## monoclinic AgAlSSe (Cc, No. 9)
PBEsol results
volume: 22.3 A^3/atom

## tetragonal YNpH<sub>4</sub> (P4/mmm, No. 123)
vdW-DF2 results
volume: 12.8 A^3/atom

## monoclinic BaAgVTe<sub>3</sub> (P2<sub>1</sub>/m, No. 11)
r2SCAN results
volume: 29.7 A^3/atom

## tetragonal Sr<sub>2</sub>Ti<sub>2</sub>Bi<sub>2</sub>OF<sub>2</sub> (I4/mmm, No. 139)
PBEsol results
volume: 19.8 A^3/atom

## monoclinic AlInV<sub>2</sub>O<sub>8</sub> (C2/m, No. 12)
MACE-MPA-0 (machine-learned potential) results
volume: 12.9 A^3/atom

## tetragonal Ni<sub>5</sub>SnSe<sub>2</sub> (I4/mmm, No. 139)
r²SCAN+rVV10 results
volume: 15.1 A^3/atom

## Na4HgP2 (R-3m)
MACE-MPA-0 (machine-learned potential) results
volume: 26.1 A^3/atom
measured: volume = 26.32 Å³/atom (diffraction)

## tetragonal GdOs<sub>2</sub>Si<sub>2</sub> (I4/mmm, No. 139)
PBEsol results
volume: 16.5 A^3/atom

## Sr4Ir4Ga2SiGe (I4mm)
PET-OMat-S (machine-learned potential) results
volume: 23.8 A^3/atom

## monoclinic TaTi<sub>2</sub>Ni<sub>3</sub>Al<sub>18</sub> (C2, No. 5)
r2SCAN results
volume: 14.8 A^3/atom

## thortveitite-type Mn<sub>2</sub>As<sub>2</sub>O<sub>7</sub>
PBEsol results
remark: not the ground state
volume: 12.5 A^3/atom
measured: volume = 12.57 Å³/atom (295 K, diffraction)

## rock salt CoO
PET-OMat-S (machine-learned potential) results
volume: 9.9 A^3/atom
measured: volume = 9.65 Å³/atom (diffraction)

## orthorhombic Ca<sub>4</sub>ZnCdN<sub>4</sub> (Cmmm, No. 65)
PBEsol results
volume: 16.3 A^3/atom

## tetragonal Sc<sub>2</sub>SnO<sub>2</sub> (I4/mmm, No. 139)
PBEsol results
volume: 16.6 A^3/atom

## trigonal Ba<sub>2</sub>SrTiAl<sub>2</sub>O<sub>9</sub> (P-3m1, No. 164)
MACE-MPA-0 (machine-learned potential) results
volume: 12.2 A^3/atom

## trigonal HfNb<sub>2</sub>Ir<sub>9</sub> (P-3m1, No. 164)
AM05 results
volume: 14.7 A^3/atom

## monoclinic LiRuO<sub>3</sub> (P2<sub>1</sub>/m, No. 11)
PBEsol results
volume: 11.5 A^3/atom

## monoclinic V<sub>10</sub>Mo (C2/m, No. 12)
r2SCAN results
volume: 13.5 A^3/atom

## trigonal MgCd<sub>2</sub>STe<sub>2</sub> (P3m1, No. 156)
r2SCAN results
volume: 31.3 A^3/atom

## AlB3PAs3 (Pm)
PBEsol results
volume: 15.2 A^3/atom

## In4SeS7 (Cm)
rVV10 results
volume: 23.9 A^3/atom

## Ba4Na4SeS3F4 (I4mm)
HSE06 results
volume: 23.0 A^3/atom

## tetragonal PtCu<sub>2</sub> (I4<sub>1</sub>/amd, No. 141)
MEAM (force field) results
volume: 13.0 A^3/atom

## orthorhombic Ba<sub>3</sub>NiRu<sub>2</sub>Ir<sub>3</sub>As<sub>6</sub> (F222, No. 22)
r2SCAN results
volume: 21.3 A^3/atom